Formula; Symmetry; System; Functional; Remark; Result; expt.
Ag2In; C2/c; -; DFT (PBEsol); -; E_f -0.06 eV per atom; -
orthorhombic Hf4ScTi; Amm2, No. 38; under biaxial strain of -1.2% in the (100) plane; optB86b-vdW; -; calculated bandgap 0.00 eV; -
tetragonal BrCl4INa2S; I4, No. 79; -; SOGGA; -; "mean high-frequency relative permittivity 4.608; static refractive index n(0) averaged over directions 2.147; double refraction (n_e − n_o) 0.580"; -
ZrAgCu; I4mm; -; AM05; -; volume per atom 16.6 Å^3/atom; -
Mg2AsCl; P4/mmm; -; DFT (PBEsol); -; bulk modulus 56 GPa; -
tetragonal BaHLiO; P4/nmm, No. 129; -; DFT (r2SCAN); -; average electron effective mass 0.49 m_0; -
rhombohedral Na2NiO2; R-3m, No. 166; -; DFT (PBEsol); -; bulk modulus 39 GPa; -
cubic tungsten; Pm-3n, No. 223; under biaxial strain of -1.5% in the (001) plane; hybrid DFT (HSE06); -; calculated bandgap 0.00 eV; unstrained W (β, Pm-3n): band gap 0 eV (a metal, no gap)
Hf3Se2S3Te; P1; -; HSE06+D3; -; "crystal density 6.674 g/cm3; mean nearest-neighbour (NN) spacing 2.592 Å; lattice parameter a 6.415 Å; length of lattice vector b 6.418 Å; cell length c 7.310 Å; average distance from Se to its 3 nearest neighbors 2.663 Å"; -
RbCuTe; P-6m2; -; DFT-LDA; -; volume per atom 28.6 Å^3/atom; -
tetragonal Hg2MgPbS4; I-42m, No. 121; -; DFT (r2SCAN); -; lowest zone-center optical phonon frequency (negative if imaginary) 14.80 cm^-1; -
tetragonal BiI2O2Y; P4mm, No. 99; under biaxial strain of +1% in the (001) plane; HSE06+D3(BJ); -; "calculated minimum direct energy gap 3.075 eV; E(ε) − E(0) 2.113 meV/atom; mean in-plane stress (negative in compression) 1.462 GPa"; -
tetragonal MgPd3Sc2; P4/mmm, No. 123; +2.4% strain applied along the [110] axis; hybrid DFT (HSE06); -; volume per atom 17.5 Å^3/atom; -
orthorhombic ordered KCuSe0.75S0.25; Imm2, No. 44; -; r²SCAN0; doubtful: it includes the strain energy of another functional's geometry; excess enthalpy over a mechanical mixture of P63/mmc KCuSe and P63/mmc KCuS 3.933 meV/atom; -
tetragonal ordered ZrSiTe0.5Se0.5; P4mm, No. 99; under biaxial strain of +1% in the (110) plane; DFT-LDA; -; density of states within about 0.2 eV of the Fermi energy 0.172 states/eV per atom; -
tetragonal Au2CuNiTi2Zn2; P-4m2, No. 115; -; DFT (PBEsol); without LO-TO splitting; highest optical phonon frequency at Γ 257 cm^-1; -
In2PAs; I-42d; -; DFT (r2SCAN); -; volume per atom 27.1 Å^3/atom; -
tetragonal Se4Tl2Zn; I-4, No. 82; -; DFT (r2SCAN); -; volume per atom 28.4 Å^3/atom; -
Ca6SeS5; C2/m; -; PET-OMAD-S (machine-learned potential); -; "isotropic shear modulus μ (Hill approximation) 38.94 GPa; E_Hill 95.82 GPa; maximum zone-centre phonon frequency ω_max of the modelled cell 268.9 cm^-1; Poisson's ratio (Hill) 0.230; longitudinal sound speed in the polycrystalline material 6.177 km s⁻¹; aggregate shear-wave velocity V_S 3.657 km s⁻¹"; -
NbRu2Al; Fm-3m; +1.6% uniaxial strain along [001]; r²SCAN+SOC; -; "density of states within about 0.2 eV of the Fermi energy 0.044 states/eV per atom; E(ε) − E(0) 4.045 meV/atom; uniaxial stress (tension positive) 5.503 GPa"; -
trigonal ordered W0.75Mo0.25S0.75Se1.25; P3m1, No. 156; under 3 GPa pressure; HSE06+D3(BJ); -; calculated bandgap 0.70 eV; -
SnPb4SeTe4; C2/m; -; PET-OMat-S (machine-learned potential); -; volume per atom 33.8 Å^3/atom; -
tetragonal CuGaHg2Te4; I-4, No. 82; -; PET-OMat-S (machine-learned potential); -; volume per atom 32.2 Å^3/atom; -
MnP-type palladium monosilicide; Pnma, No. 62; -; optB88-vdW; -; volume per atom 15.4 Å^3/atom; volume 14.51 Å³/atom (diffraction)
HgZn5Se2Te4; P3m1; -; DFT (PBEsol); -; "lowest zone-center optical phonon frequency (negative if imaginary) 21.22 cm^-1; lattice thermal conductivity (κ_xx + κ_yy + κ_zz)/3 at 300 K 3.326 W/mK; lattice contribution to the thermal conductivity normal to the c axis at 300 K 4.072 W/mK; average lattice thermal conductivity of the isotopically pure crystal at 300 K 3.401 W/mK"; -
rhombohedral I6In2KY; R3, No. 146; -; hybrid DFT (HSE06); -; E_f -1.26 eV per atom; -
rhombohedral potassium niobate; R3m, No. 160; -; TM; -; volume per atom 13.1 Å^3/atom; KNbO3 (P4mm): volume 12.98 Å³/atom (diffraction)
tetragonal ordered Hg0.5Zn0.5Se; I-42d, No. 122; -; DFT (PBEsol); -; "elastic constant C44 28.89 GPa; Poisson's ratio (Hill) 0.341; longitudinal sound speed in the polycrystalline material 3.499 km s⁻¹; aggregate shear-wave velocity V_S 1.718 km s⁻¹; θ_D^el 195.6 K"; -
trigonal ordered Mg0.25Cd0.75Se0.25Te0.75; P3m1, No. 156; -0.75% strain applied along the [11-20] axis; PET-MAD-S 1.6 (machine-learned potential); -; "E(ε) − E(0) 0.202 meV/atom; uniaxial stress (tension positive) -0.252 GPa"; -
monoclinic Br3Cl2In3Tl2; Cm, No. 8; -; DFT (r2SCAN); -; volume per atom 35.1 Å^3/atom; -
WC-type tungsten mononitride; -; +0.75% [0001]/[1-100] shear strain; hybrid DFT (HSE06); -; calculated bandgap 0.00 eV; -
cubic MgRh4Sr; F-43m, No. 216; -; optB88-vdW; doubtful: it includes the strain energy of another functional's geometry; E_f -0.26 eV per atom; -